Computed values

Within PBE, a two-dimensional (2D) nanosheet of WTeS (C2/m) (2 layers) is found to have a calculated min. direct gap of 1.131 eV.
In experiments on Si3N4 (c (cubic), Fd-3m), the band gap is 4.8 eV. Within HSE06, beta-trisilicon tetranitride is found to have a calculated min. direct gap of 6.008 eV.
Experimentally, bulk CdO (Fm-3m) has a smallest direct gap of 2.3 eV (approximate). wurtzite cadmium(II) oxide(11-20) surface (3.6 Å film) was studied in HSE03, where its calculated min. direct gap equals 2.354 eV.
As measured, AgGaSe2 (I-42d) has a band gap of 1.7 eV (optical absorption edge). Within GLLB-SC, chalcopyrite silver gallium diselenide is found to have a calculated min. direct gap of 0.853 eV.
Experimentally, MgZnO2 (alloy, P63mc) has a band gap of 4.5 eV (film). Within PBE0@PBE, the (11-20) surface of MgZnO2 (R-3m) (6.0 Å film) is found to have a calculated min. direct gap of 3.512 eV.
A two-dimensional (2D) nanosheet of BiSbTe3 (P2/m) (2 layers) was studied in HSE06, where its calculated min. direct gap equals 0.749 eV.
The (11-20) surface of Mg2Zn2S3Se (P3m1) (3.9 Å film) was studied in PBEsol, where its calculated min. direct gap equals 2.933 eV.
In experiments on bulk SiO2 (P42/mnm), the optical gap is 8.75 eV (single crystal, 290 K, optical absorption threshold). rutile-type silicon dioxide(1 1 0) surface (12.0 Å film) was studied in LDA, where its calculated min. direct gap equals 3.853 eV.
In the lab, bulk ZnS (2H, P63mc) shows a band gap of 3.91 eV (2 K, gap at Gamma). Within HSE06@PBE, the (11-20) surface of wurtzite ZnS (P63mc) (7.7 Å film) is found to have a calculated min. direct gap of 3.756 eV.
Within PBE+D2, a thin (110)-oriented layer of indium(III) arsenide (InAs) (about 13 Å thick, with P for the outermost As) is found to have a calculated min. direct gap of 0.488 eV.
Zn2CdS2Se(1 0 0) surface (I-4m2) (9.9 Å film) was studied in HSE06@PBE, where its calculated min. direct gap equals 2.707 eV.
Al3BAs4(11-20) surface (R3m) (3.8 Å film) was studied in HSE06, where its calculated min. direct gap equals 2.406 eV.